DFT results

Q: What does r²SCAN+rVV10 give for Rb5NaSe3 [Amm2, orthorhombic]?
A: The average volume per atom is 34.7 Å3/atom.

Task: estimate the r²SCAN result for CuAu3S2 [C2/c, monoclinic].
Answer: average volume per atom 23.1 Å3/atom

Task: estimate the r²SCAN result for Li2CuBr4 [C2/m, monoclinic].
Answer: average volume per atom 23.1 Å3/atom

Q: What does r²SCAN give for BaMnCuP2 [P42/mmc, tetragonal]?
A: The average volume per atom is 20.3 Å3/atom.

Task: estimate the r²SCAN+U result for ZnCoTe2O6 [P21, monoclinic].
Answer: average volume per atom 14.6 Å3/atom

Task: estimate the HSE result for kalsilite KAlSiO4 [P31c, trigonal].
Answer: average volume per atom 14.6 Å3/atom
In experiments on it, the volume is 14.32 Å³/atom (diffraction).

Task: estimate the r²SCAN result for ZrNiAu [I4mm].
Answer: average volume per atom 16.6 Å3/atom

Q: What does r²SCAN give for Na3Mn2Co2P4 [I4mm, tetragonal]?
A: The average volume per atom is 16.2 Å3/atom.

Task: estimate the GGA-PBE result for Ni2Rh [Immm].
Answer: average volume per atom 12.2 Å3/atom

Task: estimate the r²SCAN result for CaAl2Ge2 [P-3m1, trigonal].
Answer: average volume per atom 21.5 Å3/atom
When CaAl2Ge2 (P-3m1) is measured, the volume is 21.68 Å³/atom (293 K, diffraction).

Q: What does HSE give for MgTe [Fm-3m]?
A: The average volume per atom is 26.1 Å3/atom.
As measured, MgTe (P63mc) has a volume of 32.42 Å³/atom (diffraction).

Task: estimate the r²SCAN result for yttrium oxide sulfide [Pnma, orthorhombic].
Answer: average volume per atom 16.4 Å3/atom

Q: What does GGA-PBE give for Ruddlesden-Popper Ba3Zr2S7 [I4/mmm, tetragonal]?
A: The average volume per atom is 27.1 Å3/atom.
Experimentally, it has a volume of 26.55 Å³/atom (295 K, diffraction).

Q: What does r²SCAN give for CsAgCl2 [C2/c, monoclinic]?
A: The average volume per atom is 32.5 Å3/atom.
When CsAgCl2 (Cmcm) is measured, the volume is 29.84 Å³/atom (diffraction).

Task: estimate the r²SCAN result for W15Pd3In2 [P4/mmm, tetragonal].
Answer: average volume per atom 16.2 Å3/atom

Q: What does GGA-PBE give for Heusler Pd2MnSb?
A: The average volume per atom is 17.0 Å3/atom.
In the lab, Pd2MnSb (Fm-3m) shows a volume of 16.57 Å³/atom (diffraction).